Computed values

We ran DFT (PBEsol) on YScGaN₃ (P3m1, No. 156) (-2.25% biaxial strain in (0001), no Poisson relaxation) and found that its computed band gap is 0.63 eV.
We ran PBE0 on cubic CsCdCl3 (Pm-3m) (at 1 GPa) and found that its computed band gap is 3.56 eV. In the lab, CsCdCl3 (P63/mmc) at ambient pressure shows an optical gap of 4.75 eV (optical absorption).
When Na₂In (I4/mcm, No. 140) is calculated with PBEsol+D3(BJ), the computed band gap is 0.00 eV.
When ZrTe (zirconium monotelluride) (P6̄m2, No. 187) (uniaxial strain ε = +1.2% along [0001]) is calculated with r²SCAN+SOC, the computed band gap is 0.00 eV.
We ran optB88-vdW on B2 rhodium aluminide (using the RhGa cell parameters) and found that its computed band gap is 0.00 eV.
When InP (indium phosphide) (-1.5% [111] uniaxial strain, lateral dimensions fixed) is calculated with DFT-LDA, the computed band gap is 0.46 eV. Measurements on unstrained InP (zincblende, F-43m) find a band gap of 1.34 eV (300 K).
We ran HSE06 hybrid DFT on rock-salt CaSe (Fm-3m) (+1% uniaxial strain along [001]) and found that its computed band gap is 2.96 eV. When unstrained CaSe (NaCl type, Fm-3m) is measured, the band gap is 3.85 eV (single crystal, 2 K, indirect, X conduction band to Γ valence band).
When LiF (lithium fluoride) (P = 6 GPa) is calculated with GW (G0W0@PBE), the computed band gap is 14.58 eV. Experiment gives LiF (NaCl structure, Fm-3m) at ambient pressure a band gap of 13.6 eV.